SCAN+rVV10 run on 3R-InSe, 2D sheet, 3 layers finished: EA = 4.63 eV; vs experiment: InSe (layered, R3m): electron affinity = 4.45 eV (few layers)
GGA-PBEsol run on Zr₆N₂O in Pnnm, #58 finished: wavenumber of the lowest-lying optical phonon at the Brillouin zone centre (negative if imaginary) = 68.39 1/cm
TM run on TaNi2P2 in P-3m1, (11-20) surface, 14.6 Å film finished: D(E) averaged from about 0.2 eV below to about 0.2 eV above E_F = 0.559 states/eV per atom
HISS run on Pt₂GdSi₂ in P4/nmm, #129, Pt-site Co (Co_{Pt}) (5-fold site), 12.5% Co finished: largest local magnetic moment (spin contribution) = 7.149 μ_B